First-principles data

| Formula | Symmetry | System | observed | Theory | Remark | Result |
|---|---|---|---|---|---|---|
| magnesium hexafluorozirconate | P312 | - | - | r2SCAN | - | ρ_calc 2.94 g cm⁻³; E_compound − E_competing phases 142 meV per atom; crystal binding energy relative to isolated atoms 5.40 eV per atom |
| ZnCu4Pt3 | Immm | - | - | r2SCAN | - | ρ_calc 14.23 g cm⁻³; E_compound − E_competing phases 25 meV per atom; crystal binding energy relative to isolated atoms 4.52 eV per atom; Fermi-level density of states 0.33 per eV per atom |
| CaSnO3 | Pnma | - | optical gap = 4.44 eV (at an unstated temperature) | HSE06 | - | computed band gap E_g 4.27 eV |
| Pd3Se2 | R32 | - | - | r2SCAN | - | ω_p,mid/ω_p,max (principal values) 0.97; solar absorptivity of a planar surface 40 %; T_vis (daylight, 10 nm thick film) 30 %; localised surface plasmon Q factor (−ε_1/ε_2) for 633 nm light 0.24; reflectance at 633 nm 56 %; polarization-dependent reflectance difference (633 nm) 13 points |
| CuAu-ordered GaAs0.5P0.5 | P-4m2 | - | - | r2SCAN | - | magnetization M 0.00 μB per atom |
| Ti6CN3 | P21/m | - | - | r2SCAN+DMFT at 600 K with no U on the anions, paramagnetic, from the conductivity under 0.5 eV | - | plasma energy ħω_p from σ_1(ω) below 0.5 eV in dynamical mean-field theory 3.41 eV |
| Fe5Al2B | I4/mcm | - | - | r2SCAN | - | volume per atom 11.4 A^3/atom |
| antiperovskite Mg3SbN | - | - | - | an optimally tuned hybrid (PBE-based) | - | tuned short-range Hartree–Fock exchange fraction 27.9 %; spread of the Wannier function used for tuning 3.37 Å² |
| MnNiDy2O6 double perovskite | - | - | - | r2SCAN+U | 4f moments left out | magnetization M 0.50 μB per atom |
| Zn4Pd4Ti3 | Immm | - | - | r2SCAN | - | shear modulus of elasticity 46 GPa; Young modulus 126 GPa |
| SnPd2Pa2 | P4/mbm | - | - | r2SCAN | - | ρ_calc 11.94 g cm⁻³; E_compound − E_competing phases 35 meV per atom; crystal binding energy relative to isolated atoms 5.35 eV per atom; Fermi-level density of states 1.11 per eV per atom |
| cobalt(II) chromate | Cmcm | - | - | HSE06 | - | highest zone-centre vibrational wavenumber from HSE06, excluding the LO shift 1024 cm-1; absolute Raman efficiency of the dominant line above 50 cm⁻¹ at the HSE06 level 1289.9 10⁻⁹ per cm and steradian; HSE06 Raman efficiency summed over all non-longitudinal modes above 50 cm⁻¹ 4048.6 10⁻⁹ per cm and steradian; HSE06 area fraction of the strongest peak in the Raman spectrum 32 % |
| Al2ZnGeN4 | I-42m | - | - | full matrix elements in PBEsol, on HSE06's bands | - | μ_e from full e–ph matrix elements 910 cm²/Vs |
| YCa2O3 | Immm | - | - | phonons alone in r2SCAN, at 300 K | - | electronic mean free path ℓ at room temperature from r²SCAN, with any spin–orbit coupling correction included 8.0 nm; phonon-limited electrical resistivity at room temperature 20.76 micro-ohm cm |
| BaLi2Si | Pmmn | - | - | r2SCAN | - | bulk modulus 28 GPa |
| Zn5MnZr6(013) slab | Immm | NSP calculation | - | r2SCAN | - | E_surf 1.86 J/m^2 |
| face-centered cubic zinc(211) slab | - | - | Zn (P63/mmc): mean surface energy = 0.83 J/m² (solid at melting point) | r2SCAN | - | E_surf 0.66 J/m^2 |
| Th3IrSe2 | Immm | - | - | r2SCAN | - | ΔH_f -1.58 eV per atom |
| CuIn2AsTe2 | I-4m2 | (116) surface | - | r2SCAN+rVV10 | - | E_surf 0.54 J/m^2 |
| Mo2NiB2 | Immm | - | - | anisotropic Eliashberg theory in r2SCAN | - | anisotropic Migdal–Eliashberg critical temperature T_c (r²SCAN, SOC-corrected where applicable) 0.0 K |
| Ba2AsCl | R-3m | - | - | r2SCAN+rVV10 | - | ρ_calc 4.45 g cm⁻³; E_compound − E_competing phases -17 meV per atom; crystal binding energy relative to isolated atoms 4.24 eV per atom |
| Co5Fe(10-12) slab | P-3m1 | - | - | r2SCAN | - | WF 4.85 eV |
| ordered Cd0.5Zn0.5GeP2(211) slab | I-4 | - | - | r2SCAN | - | E_surf 0.88 J/m^2 |
| chalcopyrite AgGaS2 | I-42d | - | - | a thermal average over PBEsol's bands (fitted to HSE06's) | - | electron conductivity effective mass (HSE06) 0.203 m_0 |